DFT results

| Formula | Symmetry | Functional | Cell volume per atom [A^3/atom] | measured |
|---|---|---|---|---|
| MgSc₃Ni₂ | P4/mmm, No. 123 | SevenNet-l3i5 (machine-learned potential) | 19 | - |
| BiInSe3 | Pnma | SevenNet-0 (machine-learned potential) | 30 | - |
| YCu₄As₂ | P4₂/mnm, No. 136 | DFT (r2SCAN) | 15 | - |
| KAuS2 | P4/mbm | MACE-MPA-0 (machine-learned potential) | 27 | - |
| Ni₂Fe₂Co₃ | Cm, No. 8 | DFT (PBEsol) | 11 | - |
| Ti₂WCo₃Ge₃ | Amm2, No. 38 | DFT (PBEsol) | 13 | - |
| Sr₃Ca₃As₄P₂ | P6̄2m, No. 189 | DFT (r2SCAN) | 28 | - |
| GaAlBP₃ | P1, No. 1 | PET-OMat-S (machine-learned potential) | 17 | - |
| Nb₅Cr | Cmmm, No. 65 | PET-OMAD-S (machine-learned potential) | 17 | - |
| TaWMo | Fmm2, No. 42 | DFT (r2SCAN) | 16 | - |
| AgCd₂AlTe₄ | I4̄2m, No. 121 | DFT (PBEsol) | 32 | - |
| Cs2K2Na4Te3Se | Pm | DFT (r2SCAN) | 37 | - |
| Sb₄ScBi₃Se₆Te₆ | Pm, No. 6 | PET-OMAD-S+D3(BJ) (machine-learned potential) | 28 | - |
| PdNi4 | I4/mmm | PET-OMat-S (machine-learned potential) | 12 | - |
| KLiZnTe₂ | C2/m, No. 12 | DFT (PBEsol) | 29 | - |
| La2Zn3Al6 | P-62m | PET-OMat-S (machine-learned potential) | 20 | - |
| ZnIn2Se2S2 | Cmm2 | DFT-LDA | 24 | - |
| Hf₂TiSi₂ | C2/m, No. 12 | MACE-MPA-0 (machine-learned potential) | 17 | - |
| NiCu₃ | R3̄m, No. 166 | EAM (force field) | 12 | - |
| Pd₄Cu₅ | I4/mmm, No. 139 | EAM (force field) | 13 | - |
| CsRbPb2Br6 | P4/mmm | DFT (PBEsol) | 40 | - |
| Pd₅Se₄ | P2₁/c, No. 14 | DFT (PBEsol) | 18 | - |
| gallium fluoride (GaF₃) | R3̄m, No. 166 | PET-MAD-S 1.6 (machine-learned potential) | 13 | GaF3 (R-3c): volume = 11.77 Å³/atom (293 K, diffraction) |
| KScSeS | C2/m | MACE-MPA-0 (machine-learned potential) | 25 | - |